Computed values

Li$_4$CaMg$_2$Ge$_2$N$_6$ (space group P$\bar{1}$) by r2SCAN → crystallographic density D$_x$ 3.43 g/cm3, energy above the lowest-energy combination of other phases 40 meV atom⁻¹, cohesive energy 3.93 eV/atom
CuV2O6 (space group P-1) by r2SCAN+U (remark: the magnetic order is undecided) → magnetic moment per atom 0.00 μB per atom
TaMoFeCoSi$_2$ (space group Pmn2$_1$) by r2SCAN+rVV10 → E$_{form}$ -0.48 eV/atom
Rb6Sn2O3Br4 (space group P-3m1), Se on Br's site by r2SCAN+rVV10, against HSE06's band edges → dopant acceptor level above the VBM 1.16 eV, ionisation energy of the defect's deepest level with respect to the closer band edge 1.16 eV
ZnAs$_2$O$_4$ (space group P4/mnc) by r2SCAN+rVV10 → volume per atom 15.3 Å³ per atom [observed: ZnAs2O4 (P21/c): volume = 14.33 Å³/atom (diffraction)]
Ba2CaZn2 (space group I4/mmm) by r2SCAN → computed bandgap energy 0.00 eV
Hf$_2$N$_2$Po (space group P$\bar{4}$m2) by r2SCAN → elastic shear modulus 31 GPa, Young's modulus E 85 GPa
Rb$_2$Ba$_4$Mn$_5$TeO$_{18}$(10$\bar{1}$0) surface (space group P$\bar{3}$m1) by r2SCAN+U (remark: the crystal distorts in a learned potential) → semilocal IP 4.76 eV, semilocal EA 1.95 eV